Q: What does r²SCAN give for KBiO2 in C2/c, no. 15?
A: The computed direct band gap is 2.15 eV and the computed SOC-corrected band gap is 2.10 eV.

Task: estimate the HSE result for CdZn3O4 in P63mc, no. 186.
Answer: computed direct band gap 1.98 eV and computed SOC-corrected band gap 1.97 eV
In the lab, CdZn3O4 (alloy, P63mc) shows a band gap of 2.46 eV (film, near-band-edge luminescence).

Q: What does r2SCAN+rVV10 give for RbIrSe2 in R-3m, no. 166?
A: The computed direct band gap is 1.39 eV.

Q: What does HSE give for BaAlGeN3 in P21, no. 4?
A: The computed direct band gap is 4.17 eV, the computed SOC-corrected band gap is 4.17 eV, the volumetric mass density is 5.69 g/cc and the signed distance to the hull of all other phases (positive above) is 20 meV atom⁻¹.

Q: What does HSE give for KBaSnTaO6 in F-43m?
A: The computed direct band gap is 5.31 eV, the computed SOC-corrected band gap is 5.25 eV, the volumetric mass density is 7.11 g/cc and the signed distance to the hull of all other phases (positive above) is -5 meV atom⁻¹.

Q: What does HSE give for Ca2Sc2O5 in Pbam, no. 55?
A: The computed direct band gap is 4.97 eV.

Q: What does HSE give for Cs2CaPt2 in Ibam?
A: The computed direct band gap is 2.06 eV and the computed SOC-corrected band gap is 1.80 eV.

Q: What does HSE06+D3 give for Y2Se3 in Fddd, no. 70?
A: The computed direct band gap is 1.93 eV and the volumetric mass density is 5.04 g/cc.
Experimentally, Y2Se3 (Fddd) has a density of 5.13 g/cm³.

Q: What does HSE give for Mg2AlSbO6 in R3, no. 146?
A: The computed direct band gap is 5.58 eV and the computed SOC-corrected band gap is 5.48 eV.

Q: What does PBE0 give for Ba2Ca(BO3)2 in C2/m, no. 12?
A: The computed direct band gap is 6.59 eV and the volumetric mass density is 4.70 g/cc.

Task: estimate the HSE result for In2Se3 in P-3m1, no. 164.
Answer: computed direct band gap 1.16 eV
In experiments on In2Se3 (phase not stated), the smallest direct gap is 1.42 eV (direct).

Q: What does r²SCAN give for SnSiO3 in P2/c, no. 13?
A: The computed direct band gap is 3.24 eV.